DFT results

According to SevenNet-l3i5 (machine-learned potential), IrNi2Si6 (space group I4/mmm, no. 139) has a c44 of 31.10 GPa, a VRH Poisson's ratio of 0.429, a longitudinal wave velocity of the polycrystalline aggregate of 5.643 km s⁻¹, an isotropic aggregate VS of 1.983 km s⁻¹ and a θD from elastic constants of 277.6 K. According to PET-OMat-S (machine-learned potential), LiPt2In3 (space group R3m, no. 160) has a c44 of 12.44 GPa, a VRH Poisson's ratio of 0.407, a longitudinal wave velocity of the polycrystalline aggregate of 3.171 km s⁻¹, an isotropic aggregate VS of 1.256 km s⁻¹ and a θD from elastic constants of 151.6 K. At the PET-OMAD-S (machine-learned potential) level, ordered Sn0.25Ge0.375Si0.375 (space group P3m1, no. 156) shows a c44 of 23.92 GPa, a VRH Poisson's ratio of 0.294, a Vickers hardness HV from an empirical formula of 4.528 GPa, a longitudinal wave velocity of the polycrystalline aggregate of 4.721 km s⁻¹, an isotropic aggregate VS of 2.550 km s⁻¹ and a θD from elastic constants of 292.6 K. According to SevenNet-0 (machine-learned potential), LuFe2Pb2 (space group I4/mmm, no. 139) (remark: doubtful: it relaxed to a cell whose proportions differ from the given one's by over 8%) has a c44 of 40.83 GPa. According to PET-OMat-S (machine-learned potential), KCuNbN2 (space group P-4m2, no. 115) has a c44 of 4.16 GPa. According to MACE-MPA-0 (machine-learned potential), LaCuTi2O6 (space group P4/mmm, no. 123) has a c44 of 27.04 GPa. In the lab, Al (Fm-3m) shows a C44 of 29 GPa (face-centred cubic, literature experiment). According to GGA-PBE, aluminium has a c44 of 35.91 GPa. According to MACE-MPA-0 (machine-learned potential), Sr2TaSnO6 (space group P4/mmm, no. 123) has a c44 of 55.34 GPa, a VRH Poisson's ratio of 0.202, a longitudinal wave velocity of the polycrystalline aggregate of 5.200 km s⁻¹, an isotropic aggregate VS of 3.177 km s⁻¹ and a θD from elastic constants of 434.7 K. At the GGA-PBE level, L12 NbCo3 (space group Pm-3m) shows a c44 of 162.7 GPa, a VRH Poisson's ratio of 0.268, a longitudinal wave velocity of the polycrystalline aggregate of 6.680 km s⁻¹, an isotropic aggregate VS of 3.762 km s⁻¹ and a θD from elastic constants of 543.4 K. At the GGA-PBEsol level, TlGaSb2 (space group P-4m2, no. 115) shows a c44 of 25.33 GPa, a VRH Poisson's ratio of 0.298, a longitudinal wave velocity of the polycrystalline aggregate of 3.232 km s⁻¹, an isotropic aggregate VS of 1.732 km s⁻¹ and a θD from elastic constants of 180.6 K. Experimentally, Pt3Fe (Pm-3m) has an ordered moment of 3.3 μB (Cu3Au type, for Fe, atomically ordered, neutron diffraction). According to GGA-PBEsol, L12 Pt3Fe (space group Pm-3m) (remark: not the ground state) has a c44 of 114.4 GPa, a largest local magnetic moment (spin contribution) of 3.197 Bohr magnetons, an isotropic aggregate VS of 2.214 km s⁻¹ and a θD from elastic constants of 304.7 K. According to PET-OMat-S (machine-learned potential), V3Mn3Sn2 (space group P-6m2, no. 187) has a c44 of 54.03 GPa. As measured, Ru (A3, P63/mmc) has a Debye temperature of 580 K. As measured, Ru (P63/mmc) has a longitudinal speed of sound of 6.534 km/s (298 K). As measured, Ru (hcp, P63/mmc) has a Poisson's ratio of 0.25 and a transverse speed of sound of 3740 m/s. According to DFT-LDA, fcc elemental ruthenium has a c44 of 284.7 GPa, a VRH Poisson's ratio of 0.252, a longitudinal wave velocity of the polycrystalline aggregate of 7.146 km s⁻¹, an isotropic aggregate VS of 4.113 km s⁻¹ and a θD from elastic constants of 575.7 K. At the MACE-MPA-0 (machine-learned potential) level, Ti5NbC3N3 (space group P3m1) shows a c44 of 196.7 GPa. At the PET-OMat-S (machine-learned potential) level, BeCd2S2Se (space group P3m1, no. 156) shows a c44 of 19.48 GPa, a VRH Poisson's ratio of 0.329, a longitudinal wave velocity of the polycrystalline aggregate of 4.365 km s⁻¹, an isotropic aggregate VS of 2.202 km s⁻¹ and a θD from elastic constants of 257.9 K. According to MACE-MPA-0+D3(BJ) (machine-learned potential), Ba2ZrSnO6 (space group P4/mmm, no. 123) has a c44 of 78.58 GPa, a VRH Poisson's ratio of 0.256, a longitudinal wave velocity of the polycrystalline aggregate of 6.328 km s⁻¹, an isotropic aggregate VS of 3.626 km s⁻¹ and a θD from elastic constants of 488.6 K.